Calculated properties

At the r2SCAN meta-GGA level, AgCuTl2S4 (I-42m) (+3.6% biaxial strain in the (001) plane) (remark: without LO-TO splitting) shows a highest zone-center phonon frequency of 280 cm⁻¹.
At the HSE12s level, NaLaHf2O6 (R3) (remark: without LO-TO splitting) shows a highest zone-center phonon frequency of 834 cm⁻¹.
According to HSE06 hybrid DFT, Cd2 Sn1 Te5 Zn2 (R3m) (remark: without LO-TO splitting) has a highest zone-center phonon frequency of 177 cm⁻¹.
According to DFT (PBEsol), Cu3 K3 P2 (R-3m) (remark: without LO-TO splitting) has a highest zone-center phonon frequency of 375 cm⁻¹.
According to Stillinger-Weber (force field), Cd1 Se4 Zn3 (P-4m2) (-1.5% biaxial strain parallel to (110)) (remark: without LO-TO splitting) has a highest zone-center phonon frequency of 334 cm⁻¹.
As measured, unstrained LiO (P63/mmc) has a highest zone-centre phonon of 790 cm⁻¹ (powder, Raman). According to DFT (PBEsol), hexagonal lithium peroxide (-0.8% biaxial strain parallel to (0001)) (remark: without LO-TO splitting) has a highest zone-center phonon frequency of 829 cm⁻¹.
At the r2SCAN meta-GGA level, vanadium diphosphide (C2/m) (under uniaxial strain of +0.8% in the [001] direction) (remark: without LO-TO splitting) shows a highest zone-center phonon frequency of 443 cm⁻¹.
According to r2SCAN meta-GGA, Cu3Au-type Au<sub>3</sub>Li (remark: without LO-TO splitting) has a highest zone-center phonon frequency of 282 cm⁻¹.
According to rVV10, Hf3PtSe8 (P-3m1) (-0.8% biaxial strain in the (0001) plane) (remark: without LO-TO splitting) has a highest zone-center phonon frequency of 221 cm⁻¹.
At the r2SCAN+D3(BJ)-ATM level, Be1 Cd2 S3 (P-3m1) (remark: without LO-TO splitting) shows a highest zone-center phonon frequency of 398 cm⁻¹.
According to DFT (PBEsol), Ca1 Hg3 La2 (P4/mmm) (remark: without LO-TO splitting) has a highest zone-center phonon frequency of 156 cm⁻¹.
According to DFT (PBEsol), Cu2TlAlSe4 (I-42m) (remark: without LO-TO splitting) has a highest zone-center phonon frequency of 366 cm⁻¹.